Calculated properties

| Crystal | Space group | System | Method | Volume [Å³ per atom] | observed |
|---|---|---|---|---|---|
| monoclinic Er2Cl3 | C2/m, no. 12 | - | vdW-DF3-opt2 | 24 | - |
| Tl4SnTeS2 | I4/mcm | no spin | r2SCAN meta-GGA | 29 | - |
| PtAuF6 | C2/c | - | r2SCAN meta-GGA | 14 | - |
| monoclinic Cd3AsI3 | Pm, no. 6 | - | r²SCAN+rVV10 | 37 | - |
| CsRb2Au2Br | Cmcm | - | r²SCAN+rVV10 | 38 | - |
| hexagonal LaAgSn | P63mc, no. 186 | - | r2SCAN meta-GGA | 27 | - |
| cubic potassium dodecahydrododecaborate | Fm-3, no. 202 | - | r²SCAN+rVV10 | 11 | volume = 11.55 Å³/atom (diffraction) |
| tetragonal LiAu5O8 | P-4m2, no. 115 | - | r2SCAN meta-GGA | 13 | - |
| trigonal Mg3ZnS3Br2 | P3m1, no. 156 | spin-restricted | r²SCAN+rVV10 | 21 | - |
| hexagonal Rb2Se2 | P-62m, no. 189 | - | r²SCAN+rVV10 | 38 | - |
| orthorhombic ErSF | Pnma, no. 62 | - | DFT (PBE) | 19 | ErSF (P4/nmm): volume = 15.94 Å³/atom (diffraction) |
| CaFe2O5 | C2/c | - | r2SCAN meta-GGA | 11 | - |